Computed values

BaZnO$_{2}$ (Fd$\bar{3}$m) was studied in r2SCANh, where its calculated least direct gap equals 1.20 eV, its density equals 5.04 g/cm³ and its energy above competing phases equals 835 meV/atom. LiPbAcO$_{4}$ (P4/nmm) was studied in r2SCAN, where its volume equals 15.1 Å³/atom. Within r2SCAN+U, LiMnGa2O5 (C2/m) is found to have a volume of 10.2 Å³/atom. Within r2SCAN, Ca3Sc5N7 (R3m) is found to have a shear modulus of 95 GPa and a Young's modulus of 231 GPa. Li$_{2}$Ti$_{2}$O$_{5}$ (P4/nmm) was studied in HSE06, where its calculated least direct gap equals 5.19 eV, its density equals 3.13 g/cm³ and its energy above competing phases equals 34 meV/atom. As measured, Li2Ti2O5 (cubic) has a density of 3.5 g/cm³. NbI2Br2 (Immm) was studied in r2SCAN+rVV10, where its density equals 5.17 g/cm³, its energy above competing phases equals -18 meV/atom and its cohesive energy equals 3.36 eV/atom. Within r2SCAN, Ba$_{2}$YPaO$_{6}$ (R$\bar{3}$) is found to have a calculated band gap of 3.89 eV. Cs4Fe4O7Cl2 (P-3) was studied in PBE, where its density equals 3.74 g/cm³ and its cohesive energy equals 4.32 eV/atom. Within HSE06, phenakite (Be$_{2}$SiO$_{4}$) is found to have a calculated band gap of 7.91 eV. Measurements on it find a band gap of 8.5 eV (single crystal, 300 K, estimate from VUV reflection and luminescence excitation spectra). Lu$_{2}$Au$_{2}$Sn (P4$_{2}$/mnm) was studied in PBE, where its volume equals 22.6 Å³/atom. BaLa2O4 (P63/mmc) was studied in r2SCAN, where its formation energy equals -3.40 eV/atom. Within r2SCAN, Pt$_{3}$B$_{2}$ (R32) is found to have a bulk modulus of 218 GPa. Within r2SCAN+U, CrRuO4 (I41md) is found to have a volume of 10.2 Å³/atom. Within r2SCAN, Na$_{2}$Li$_{2}$Sn$_{3}$S$_{8}$ (P$\bar{4}$) is found to have a formation energy of -0.89 eV/atom. K$_{3}$(B$_{12}$H$_{12}$)I (R$\bar{3}$m) was studied in r2SCAN, where its density equals 1.91 g/cm³, its energy above competing phases equals 6 meV/atom and its cohesive energy equals 4.29 eV/atom. botallackite (Cu$_{2}$(OH)$_{3}$Cl) was studied in r2SCAN+rVV10, where its largest atomic moment equals 0.69 μB, its magnetisation equals 0.00 T and its lead of parallel spins over the best other order equals -8 meV per magnetic atom. LiBiF4 (I41/a) was studied in PBE, where its volume equals 13.6 Å³/atom. In experiments on it, the volume is 13.25 Å³/atom (diffraction). Within r2SCAN+rVV10, RbBeP (C2/m) is found to have a magnetic moment of 0.00 μB/atom. Within r2SCAN, MnFeSe$_{2}$ (R3m) is found to have a density of 4.70 g/cm³, an energy above competing phases of 79 meV/atom and a cohesive energy of 3.83 eV/atom. Within r2SCAN+U, Fe$_{3}$VO$_{6}$ (C2) is found to have a formation energy of -1.88 eV/atom. YRu$_{3}$Si$_{2}$ (Imma) was studied in r2SCAN, where its formation energy equals -0.71 eV/atom. Pa$_{2}$O$_{4}$S (Cmmm) was studied in r2SCAN, where its density equals 7.40 g/cm³, its energy above competing phases equals -29 meV/atom and its cohesive energy equals 7.33 eV/atom. CsYZnS$_{3}$ (Cmcm) was studied in r2SCAN, where its magnetic moment equals 0.00 μB/atom. Cs2KGaAs2 (Ibam) was studied in DD-r2SCANH with spin-orbit coupling, where its excess of the least direct gap over the band gap by DD-r2SCANH equals 0.08 eV.